compound; space group; case; method; remark; result; lab value
FeYSi; P4/nmm; -; r2SCAN; -; volume 18.4 Å³ per atom; -
AlSe (aluminium monoselenide); R3m; anion: Se; HSE06; -; energy change on hydrolysis to give H2Se -1.00 eV per H₂O; -
GaSm2Te; R-3m; -; r2SCAN; 4f levels left out; theoretical band gap E_g 0.00 eV; -
double perovskite barium manganese tungstate; -; -; HSE06; -; volume 13.8 Å³ per atom; -
Cd4ZnTe5; R3m; -; a fit to the RPA's screening (on r2SCAN's bands); -; inverse screening length μ 1.13 Å⁻¹; -
La2Ni4ZnSi3; P-4m2; (112) surface; r2SCAN; on (112), with the saddle 0.28 eV below the gas; energy barrier for dissociating gaseous H2O on the surface (r²SCAN) 0.00 eV; -
AlZnON; Pca2_1; -; HSE06; -; theoretical band gap E_g 3.71 eV; -
Ru3CoCa2B4(1 1 -1) surface; C2; spin polarisation off; r2SCAN; -; surface energy σ 1.62 J/m2; -
Ir3Th(2 1 0) surface; Pm-3m; -; r2SCAN; -; electron work function 3.87 eV; -
zircon-type lutetium(III) phosphate; -; -; HSE06; -; theoretical band gap E_g 8.10 eV; band gap 8.27 eV (approximate value)
Sr3CaIr2O9; P21/c; -; r2SCAN; -; "elongation ratio of the Wulff shape 1.11; particle flatness (Wulff model) 1.029; percentage area of the main crystallographic form in the equilibrium habit 20 %; weighted surface energy γ̄ (Wulff shape) 1.22 J/m2; ΔE_f (5 nm particle) -2.058 eV per atom"; -
CaZn12; I4/mmm; -; r2SCAN; -; "volumetric mass density 6.86 g/cc; energy above the convex hull of competing phases 46 meV per atom; E_coh 1.67 eV per atom; density of states at the Fermi level 0.23 per eV per atom"; -
Pr3Re2O9; P-1; -; r2SCAN; -; volume 13.6 Å³ per atom; -
Sn2CuCoHf2; I-42d; -; r2SCAN; -; total magnetic moment per atom 0.00 Bohr magnetons per atom; -
ordered Mg0.2Hg0.8Te(1 0 1) surface; I-4m2; -; r2SCAN; -; surface energy σ 0.23 J/m2; -
Ga16Co3Y4(0 0 1) surface; P4/mmm; -; RPBE; on the YGa side of (001), next to Ga and Y; "activation barrier E_a for CO2(ads) dissociation calculated with the RPBE functional 1.12 eV; RPBE activation energy for CO2 dissociation from the gas phase 0.332 eV; E_ads(dissociated CO2, adjacent fragments, RPBE) -0.70 eV; E_TS for CO2 dissociation in RPBE 0.33 eV"; -
ordered In0.25Ga0.75Se; P6_3mc; neutral point defect V_{Se}; r2SCAN+rVV10; -; M_tot(with vacancy) − M_tot(pristine) 0.00 μ_B; -
Rh3Ni4; I4/mmm; -; r2SCAN; -; "volumetric mass density 10.60 g/cc; energy above the convex hull of competing phases 39 meV per atom; E_coh 4.95 eV per atom; density of states at the Fermi level 0.99 per eV per atom"; -
KPd2Se3; P-3m1; neutral Se vacancy, Se-rich; r2SCAN; -; formation energy 2.12 eV; -
GeSiSe3; P2_1/c; -; r2SCAN+D4; -; "volumetric mass density 4.12 g/cc; energy above the convex hull of competing phases 34 meV per atom"; -
Ta3SeI7; P6_3mc; -; HSE06+D3; -; total magnetic moment per atom 0.00 Bohr magnetons per atom; -
Ag2TiO3 (silver metatitanate); C2/c; -; derived from HSE06, and from the study of doping limits (r2SCAN, against HSE06's band edges); -; energy difference between the n-type and p-type doping limits 0.62 eV; -
ZrSn2O6; P-31m; interstitial Al; the study of a defect (r2SCAN, against HSE06's band edges, with one trapped carrier's self-interaction removed); -; "formation energy of the defect with the Fermi level at mid-gap, under growth conditions that favour it -1.31 eV; interstitial E_f at E_F = E_g/2 (elemental chemical potential) -5.37 eV"; -
Ru2Bi5O12; C2/m; -; HSE06; -; theoretical lowest direct bandgap 1.61 eV; -
Y4Se3S2; C2/m; -; PBEsol; -; total magnetic moment per atom 0.00 Bohr magnetons per atom; -
Ta3AlN4(1 1 1) surface; Pm-3m; -; r2SCAN; -; surface energy σ 0.10 J/m2; -
Mg2AsN3; Cmc21; -; r2SCAN, harmonic; -; "softest optical mode frequency at the Γ point (r2SCAN, negative for an unstable mode) 190 cm-1; highest Γ-point phonon frequency without LO-TO splitting (r2SCAN) 838 cm-1; lowest r2SCAN vibrational frequency among modes that double the unit cell (negative for an imaginary mode) 123 cm-1; r²SCAN minimum phonon frequency (negative if imaginary, otherwise set to 0) 0 cm-1; phonon cutoff frequency from r2SCAN 915 cm-1; r2SCAN phonon frequency averaged over all modes 441 cm-1"; -
In2GeTe; I-42d; -; r2SCAN; -; "volumetric mass density 5.45 g/cc; energy above the convex hull of competing phases -9 meV per atom; E_coh 2.99 eV per atom"; -
Ga4GeSb2Te; I-42m; -; r2SCAN+rVV10; -; "elongation ratio of the Wulff shape 1.054; particle flatness (Wulff model) 1; percentage area of the main crystallographic form in the equilibrium habit 47 %; weighted surface energy γ̄ (Wulff shape) 0.73 J/m2; ΔE_f (5 nm particle) -0.052 eV per atom; particle sphericity from the Wulff construction 0.94"; -
Co (cobalt metal); Fm-3m; -; r2SCAN+rVV10; -; volume 10.7 Å³ per atom; volume 11.17 Å³/atom (diffraction)
otavite (CdCO3); R-3c; -; HSE06; -; "theoretical lowest direct bandgap 5.69 eV; theoretical electronic band gap E_g with SOC included 4.83 eV"; -
Be2MgP2; P-3m1; -; HSE06; -; theoretical lowest direct bandgap 3.50 eV; -